Computed values

CoCaGe in Pnma, #62, at p = 6 GPa by r²SCAN -> mean atomic volume 16.3 Å³/atom
SiSe2 (silicon diselenide) in C2, #5 by TM -> mean atomic volume 31.0 Å³/atom [observed: SiSe2 (Ibam): volume = 28.25 Å³/atom (diffraction)]
C10H8Cl2AgI2N2 in P-1, #2, (001)-plane biaxial strain: -1.2% by r2SCAN+D3(BJ) -> mean atomic volume 13.5 Å³/atom
Sc2PdSb3 in P-4m2 by PET-OMat-S (machine-learned potential) -> mean atomic volume 23.0 Å³/atom
GaAlAg2O4 in P2/m, #10 by r²SCAN -> mean atomic volume 11.5 Å³/atom
Ag4AuNi in P4/mmm, #123 by r²SCAN -> mean atomic volume 19.0 Å³/atom
InAl3As3Bi in Amm2, #38 by HSE -> mean atomic volume 26.3 Å³/atom
BiInAg4 in F-43m, #216 by GGA-PBEsol -> mean atomic volume 20.1 Å³/atom
Sc2SeTe2 in R-3m, #166 by rVV10 -> mean atomic volume 28.0 Å³/atom
villiaumite (sodium fluoride), (001)-plane biaxial strain: -1.6% by PBEsol+D3(BJ) -> mean atomic volume 11.6 Å³/atom [observed: unstrained NaF (Fm-3m): volume = 12.44 Å³/atom (303 K, diffraction)]
Pb2BiNaO6 in P4mm, #99 by GGA-PBEsol -> mean atomic volume 15.8 Å³/atom
InTi2 in Cmcm, #63 by GGA-PBEsol -> mean atomic volume 17.9 Å³/atom
C7H3F2As in P21/m by r2SCAN+D3(BJ) -> mean atomic volume 13.3 Å³/atom
bcc antimony, at p = 4 GPa by GGA-PBEsol -> mean atomic volume 24.7 Å³/atom [observed: Sb (R-3m) at ambient pressure: volume = 30.14 Å³/atom (diffraction)]
Al4Fe3Mn in P4/mmm, #123 by r2SCAN+rVV10 -> mean atomic volume 12.2 Å³/atom
In2YRbBr6 in R3, #146, (10-10)-plane biaxial strain: +1.6% by GGA-PBEsol -> mean atomic volume 38.4 Å³/atom